First-principles data

- TiNbCo2 [P4/mmm]: PBEsol volume 13.4 Å3/atom
- trigonal CdBeSeTe [#156], Sb on the Te site, site fraction 1/9: PBE calculated largest energy gap near the Fermi level 0.972 eV, calculated highest occupied to lowest unoccupied eigenvalue gap 0.000 eV
- cubic Ta₅In₃ intermetallic [#229]: PET-OMAD-S (machine-learned potential) (remark: doubtful: the cell and its end members may not have kept one structure) mixing energy relative to Ta and In in the Im3̄m structure 275.3 meV per atom
- layered perovskite KLaTiO₄, (100) slab, 7.6-Å-thick slab: HSE06 calculated E_gap 4.39 eV [experimental value: bulk KLaTiO4 (P4/nmm): band gap = 4.09 eV (powder)]